Formula, Space group, System, Theory, Remark, Calculated energy gap [eV], measured
MnO2, Fd-3m, -, HSE06 hybrid DFT, "doubtful: the step to a band edge, which was taken from another method's bands, may not hold here", 2.98, MnO2 (phase not stated): band gap = 0.25 eV
HfMoSe₄, P-3m1, -, vdW-DF-C09, -, 0.00, -
Sb₂SeTe₂, -, "two-dimensional crystal, -0.8% in-plane biaxial strain", r2SCAN meta-GGA, -, 0.99, -
Sc₂In₃GaN₆, P4mm, -, revPBE, -, 0.15, -
Li₂O, Pn-3m, -, HSE06 hybrid DFT, -, 4.19, Li2O (Fm-3m): band gap = 8.0 eV (single crystal)
ordered Ge₀.₇₅Si₀.₂₅O₂, Immm, -, HSE06+D3(BJ), -, 4.41, -
ordered In₀.₇₅Ga₀.₂₅Te₀.₇₅Se₀.₂₅, Immm, +2.4% axial strain along [100] at fixed cross-section, DFT (PBEsol), -, 0.00, -
ZrSn₃S₃Se₅, P3m1, using the TiSn₃S₃Se₅ cell parameters, DFT-LDA, -, 0.32, -
Na2TaNbO6, P4/m, -, HSE06@PBE, -, 3.83, -
ordered HfSiSe₀.₅S₀.₅, P4mm, +1% [001] uniaxial strain, HSE06 hybrid DFT, -, 0.00, -
Cr2Ga, I4/mmm, on the lattice of Cr2Al, LAK, -, 0.00, -
PbZnO2, P4mm, +1.2% uniaxial strain along [110], DFT-LDA, -, 1.56, -
WSSe, -, "sheet, +0.8% biaxial strain in its plane", GLLB-SC, -, 2.06, -
orthorhombic GeS, Pnma, -0.5% biaxial strain in the (100) plane, rev-vdW-DF2, -, 0.98, "unstrained GeS (orthorhombic layered alpha-GeS, Pnma): band gap = 1.56 eV (300 K, optical absorption)"
ordered In₀.₅Ga₀.₅P, Cm, at 1 GPa, HSE06@PBE, -, 1.97, "In0.5Ga0.5P (alloy, F-43m) at ambient pressure: band gap = 1.9 eV (298 K, direct, random alloy (disordered Ga/In))"
ordered Ga₀.₄Al₀.₆P₀.₆As₀.₄, Imm2, -, HSE06@PBE, -, 2.17, -